DFT results

We ran GGA-PBE on SnGeSi4N8 [Pm] and found that its shortest Ge–X distance (X in the first shell) is 1.870 Å and its first-shell Ge bond distance (max.) is 1.902 Å.

When magnesium germanium nitride (MgGeN2) [P3m1] (-0.75% biaxial strain parallel to (0001)) is calculated with MACE-MPA-0+D3(BJ) (machine-learned potential), the V/N is 12.0 A^3/atom.

We ran GGA-PBE on Au4PbSiP4 [Amm2] and found that its ρ_calc is 9.162 g/cm³, its mean nearest-neighbour (NN) spacing is 2.367 Å, its lattice parameter along the a axis is 11.03 Å, its b-axis length is 3.257 Å, its length of lattice vector c is 11.57 Å and its average distance from the Si site to its first coordination shell is 2.499 Å.

When 2H beta-gallium(II) selenide is calculated with PBE+D3(BJ), the V/N is 24.5 A^3/atom. In the lab, it shows a volume of 24.13 Å³/atom (diffraction).